{"compound": "La2Pd2Pb", "space_group": "P4/mbm, tetragonal", "method": "DFT-PBEsol", "energy of formation [eV per atom]": -0.83}
{"compound": "Mo3B", "space_group": "Cmcm", "method": "DFT-PBEsol", "remark": "doubtful: it includes the strain energy of another functional's geometry", "energy of formation [eV per atom]": -0.20}
{"compound": "Hg4SSe3", "space_group": "Cm, monoclinic", "system": "at the lattice parameters of Cd4SSe3", "method": "DFT-PBE", "mean distance to the nearest neighbour [Å]": 2.631, "mean distance from the Hg site to its 4 nearest neighbours [Å]": 2.658}
{"compound": "zinc-blende AlP", "space_group": "F-43m, cubic", "system": "uniaxial strain ε = +0.75% along [001]", "method": "DFT (LDA)", "lowest optical phonon at the zone centre (negative if imaginary) [cm⁻¹]": 437.7, "mean electronic relative permittivity": 8.327, "long-wavelength refractive index (mean over directions)": 2.886, "birefringence (extraordinary less ordinary index)": 0.009, "lab value": "unstrained AlP (cubic, F-43m): electronic permittivity = 7.4; unstrained AlP (zincblende, F-43m): refractive index = 3 (at 500 nm)"}
{"compound": "Na2Li3F5", "space_group": "I4/mmm, tetragonal", "method": "DFT-PBEsol", "lattice constant a [Å]": 3.104, "lattice constant c [Å]": 21.02, "density [g/cm³]": 2.652, "mean distance to the nearest neighbour [Å]": 1.999, "shortest distance from Na to its first shell of neighbours [Å]": 2.196, "longest distance from Na to its first shell of neighbours [Å]": 2.393}
{"compound": "ScN", "space_group": "Fm-3m, cubic", "method": "DFT (LDA)", "remark": "without LO-TO splitting", "top optical phonon [cm⁻¹]": 317, "lab value": "ScN (Fm-3m): highest zone-centre phonon = 340.7 cm⁻¹ (film, spectroscopic ellipsometry)"}
{"compound": "Mn2Co3Pt3", "space_group": "Pmm2, orthorhombic", "system": "at the lattice parameters of Mn2Co3Ni3", "method": "DFT (LDA)", "net moment [μB per atom]": 0.70}
{"compound": "CoAlO3", "space_group": "R-3, rhombohedral", "method": "DFT-PBEsol", "remark": "without LO-TO splitting", "top optical phonon [cm⁻¹]": 722}
{"compound": "Sn3GeSi2", "space_group": "P3m1", "method": "GFN1-xTB (tight binding)", "elastic constant C44 [GPa]": 18.02, "Poisson's ratio (Hill average)": 0.355, "Vickers hardness (empirical estimate) [GPa]": 3.276, "longitudinal speed of sound in a polycrystal [km/s]": 4.462, "transverse speed of sound in a polycrystal [km/s]": 2.116, "elastic Debye temperature [K]": 234.2}
{"compound": "AuAg2Sb", "space_group": "P3m1, trigonal", "method": "DFT-PBE", "volume [Å³ per atom]": 20.4}
{"compound": "HfGeTi2O8", "space_group": "P2, monoclinic", "method": "DFT-PBEsol", "remark": "without LO-TO splitting", "top optical phonon [cm⁻¹]": 832}
{"compound": "HfNbN2", "space_group": "P-6m2, hexagonal", "method": "DFT-PBEsol", "density of states within about 0.2 eV of the Fermi level [states/eV per atom]": 0.348, "mean Fermi velocity [10⁵ m/s]": 4.566}